Simulation summary

r2SCAN gives Cr2Ir3B4 (chromium iridium boride) (#65) a largest atomic moment of 1.76 μB, a magnetisation of 0.00 T, a size of the spin polarisation at Fermi level of 0.0 % and a lead of parallel spins over the best other order of -94 meV per magnetic atom.
r2SCAN+U+rVV10 gives CrVICl3 (#15) a largest atomic moment of 3.40 μB, a magnetisation of 0.00 T and a lead of parallel spins over the best other order of -39 meV per magnetic atom.
r2SCAN+rVV10 gives Eu2InAlS5 (Cm) (remark: the magnetic order is undecided) a largest atomic moment of 6.82 μB, a magnetisation of 0.74 T, a size of the spin polarisation at Fermi level of 81 % and a lead of parallel spins over the best other order of 1 meV per magnetic atom.
r2SCAN gives HgMnF4 (mercury manganese fluoride) (#109) a largest atomic moment of 4.20 μB, a magnetisation of 0.00 T and a lead of parallel spins over the best other order of -20 meV per magnetic atom.
r2SCAN+U predicts that orthorhombic La2CoO4 (#64) has a largest atomic moment of 2.48 μB, a magnetisation of 0.00 T and a lead of parallel spins over the best other order of -80 meV per magnetic atom. When La2CoO4 (Cmce) is measured, the ordered moment is 2.9 μB (for Co).
r2SCAN gives Cr3TcO8 (Cmmm) a largest atomic moment of 2.09 μB, a magnetisation of 0.88 T, a size of the spin polarisation at Fermi level of 100 % and a lead of parallel spins over the best other order of 52 meV per magnetic atom.
r2SCAN+U gives FeF2 (iron fluoride) (#70) a largest atomic moment of 3.48 μB, a magnetisation of 0.00 T and a lead of parallel spins over the best other order of -15 meV per magnetic atom. When FeF2 (P42/mnm) is measured, the ordered moment is 4.05 μB (for Fe, at a low temperature). When FeF2 (amorphous) is measured, the saturation moment per atom is 1.3 μB (film, approximate; saturated at high field, below 21 K, magnetization).
r2SCAN predicts that Li3FeZrN3 (lithium iron zirconium nitride) (#160) has a largest atomic moment of 2.84 μB, a magnetisation of 0.00 T, a size of the spin polarisation at Fermi level of 0.0 % and a lead of parallel spins over the best other order of -184 meV per magnetic atom.
r2SCAN predicts that the Na-Bi compound Na11Bi4 (#6) has a largest atomic moment of 0.09 μB, a magnetisation of 0.01 T and a size of the spin polarisation at Fermi level of 15 %.
r2SCAN gives La2Fe2Ge2N (#12) a largest atomic moment of 2.45 μB, a magnetisation of 0.00 T, a size of the spin polarisation at Fermi level of 0.0 % and a lead of parallel spins over the best other order of -136 meV per magnetic atom.
r2SCAN gives AcMnGe (P4/nmm) a largest atomic moment of 3.88 μB, a magnetisation of 0.00 T, a size of the spin polarisation at Fermi level of 0.0 % and a lead of parallel spins over the best other order of -169 meV per magnetic atom.
PBEsol predicts that SrN (strontium nitride) (#12) has a largest atomic moment of 0.11 μB, a magnetisation of 0.06 T, a size of the spin polarisation at Fermi level of 8 % and a lead of parallel spins over the best other order of 6 meV per magnetic atom.
r2SCAN gives LaFeCoSi2 (lanthanum iron cobalt silicide) (#119) a largest atomic moment of 1.42 μB, a magnetisation of 0.00 T and a size of the spin polarisation at Fermi level of 0.0 %.
r2SCAN gives Eu2RuGe (europium ruthenium germanide) (#38) a largest atomic moment of 6.81 μB, a magnetisation of 1.62 T, a size of the spin polarisation at Fermi level of 48 % and a lead of parallel spins over the best other order of 11 meV per magnetic atom.
r2SCAN gives YCu3Al4O12 (yttrium copper aluminum oxide) (#2) (remark: the magnetic order is undecided) a largest atomic moment of 1.03 μB, a magnetisation of 0.13 T and a lead of parallel spins over the best other order of 0.0 meV per magnetic atom.
r2SCAN predicts that the Fe-Co compound Fe5Co3 (#166) has a largest atomic moment of 2.99 μB, a magnetisation of 2.44 T, a size of the spin polarisation at Fermi level of 12 % and a lead of parallel spins over the best other order of 169 meV per magnetic atom.
r2SCAN gives Ca2Y3Si3 (calcium yttrium silicide) (#193) a largest atomic moment of 0.08 μB, a magnetisation of 0.05 T, a size of the spin polarisation at Fermi level of 24 % and a lead of parallel spins over the best other order of 33 meV per magnetic atom.
r2SCAN gives natisite-type Li2VSiO5 a largest atomic moment of 0.70 μB, a magnetisation of 0.00 T and a lead of parallel spins over the best other order of -1 meV per magnetic atom. As measured, Li2VSiO5 (P4/nmm) has an ordered moment of 0.55 μB (powder, for V, 1.5 K, polarised neutron diffraction).
PBE gives the Ti-Fe-Rh compound Ti4Fe3Rh (#229) a largest atomic moment of 0.38 μB, a magnetisation of 0.05 T, a size of the spin polarisation at Fermi level of 45 % and a lead of parallel spins over the best other order of 2 meV per magnetic atom.
r2SCAN+U+rVV10 gives NaMnF4 (sodium manganese fluoride) (#15) a largest atomic moment of 3.22 μB, a magnetisation of 0.00 T and a lead of parallel spins over the best other order of -4 meV per magnetic atom. As measured, NaMnF4 (P21/c) has an ordered moment of 3.5 μB (for Mn, 4 K, neutron powder diffraction).
r2SCAN gives Li5Rh3O8 (R-3m) a largest atomic moment of 0.32 μB, a magnetisation of 0.00 T, a size of the spin polarisation at Fermi level of 0.0 % and a lead of parallel spins over the best other order of -32 meV per magnetic atom.
r2SCAN predicts that Na2Eu2ZnO5 (sodium europium zinc oxide) (#156) (remark: the magnetic order is undecided) has a largest atomic moment of 5.97 μB, a magnetisation of 1.00 T and a lead of parallel spins over the best other order of 0.0 meV per magnetic atom.
r2SCAN gives Cu4GeO8 (F-43m) a largest atomic moment of 0.94 μB, a magnetisation of 0.00 T and a lead of parallel spins over the best other order of -17 meV per magnetic atom.
r2SCAN+U+rVV10 gives CoReO4 (cobalt rhenium oxide) (#71) a largest atomic moment of 2.53 μB, a magnetisation of 0.00 T and a lead of parallel spins over the best other order of -34 meV per magnetic atom.